1. SnZnSeTe [R3m]: r2SCAN (remark: doubtful: it includes the strain energy of another functional's geometry) formation energy -0.37 eV per atom
2. SnPbSeTe [P4/mmm]: r2SCAN formation energy -0.41 eV per atom
3. WMo₂CrN₄ [P-3m1]: r2SCAN (remark: doubtful: it includes the strain energy of another functional's geometry) formation energy -0.41 eV per atom
4. HfSnO₄ [Cmmm]: SevenNet-0 (machine-learned potential) formation energy -2.63 eV per atom
5. NbAg [P4/mmm]: r2SCAN formation energy 0.29 eV per atom
6. MgZnO₂ [R3m]: MACE-MPA-0 (machine-learned potential) formation energy -2.16 eV per atom
7. K₂CuCl₄ [P4/mmm]: r2SCAN (remark: not the ground state) formation energy -1.61 eV per atom [measured: K2CuCl4 (phase not stated): formation enthalpy -1104 kJ/mol (single crystal, 298.15 K)]
8. Mg5Cd3S8 [P-4]: TPSS (remark: doubtful: it includes the strain energy of another functional's geometry) formation energy -1.16 eV per atom
9. CdIn₂SiO₄ [P-3m1]: SevenNet-0 (machine-learned potential) (remark: doubtful: it includes the strain energy of another functional's geometry) formation energy -1.11 eV per atom
10. TiNbO4 [I-4m2]: PW91 (remark: doubtful: it includes the strain energy of another functional's geometry) formation energy -2.88 eV per atom
11. Al₃NPAs [P3m1]: PBEsol formation energy -0.48 eV per atom
12. Pb₂HfTiO₆ [Pmm2]: PBE formation energy -2.40 eV per atom
13. NbWMo₂S₈ [P-6m2]: PBE+D3(BJ) formation energy -1.04 eV per atom
14. HfMn₂ [P6₃/mmc]: PBE (remark: doubtful: it includes the strain energy of another functional's geometry) formation energy -0.20 eV per atom [measured: formation enthalpy -60.9 kJ/mol (powder, high-temperature direct synthesis calorimetry)]
15. ZrTiCo₂Bi₂ [P-4m2]: BLYP formation energy -0.31 eV per atom
16. K2NaAs [P63/mmc]: PET-MAD-S 1.6 (machine-learned potential) formation energy -0.53 eV per atom
17. YPdZnAl [F-43m]: PBE formation energy -0.61 eV per atom
18. CsPd₂O₃ [R-3m]: MACE-MPA-0 (machine-learned potential) formation energy -0.89 eV per atom
19. TaW₂Mo [F-43m]: PET-OMat-S (machine-learned potential) formation energy -0.11 eV per atom
20. ZnPbSSe [P3m1]: LDA formation energy -0.44 eV per atom
21. KBiO2 [R-3m]: PBEsol formation energy -1.33 eV per atom
22. Ti₂NbVSi₈ [Pmm2]: PBE formation energy -0.45 eV per atom
23. ZrWO₄ [P2/c]: PBE formation energy -2.42 eV per atom
24. Ca₃GeP [Pm-3m]: PBE formation energy -0.59 eV per atom
25. MnGe₃S₂Se₂ [Imm2]: PBE formation energy -0.26 eV per atom
26. Sr₂CdWO₆ [Pmmn]: r2SCAN formation energy -2.57 eV per atom
27. Al₂AsBi [P3m1]: LDA formation energy -0.13 eV per atom
28. Sn₂GeSi₅ [Cmm2]: PBE formation energy 0.14 eV per atom
29. AgCu₂Sn [F-43m]: PBEsol formation energy 0.11 eV per atom
30. cubic CaTiO3 [Pm-3m]: PBEsol formation energy -3.22 eV per atom [measured: CaTiO3 (perovskite, Pnma): formation enthalpy -1658.5 kJ/mol (298 K)]
31. Ba2TiHfO6 [Fm-3m]: PBEsol formation energy -3.35 eV per atom
32. Tl2CoAlF7 [Imma]: PBE+U formation energy -2.80 eV per atom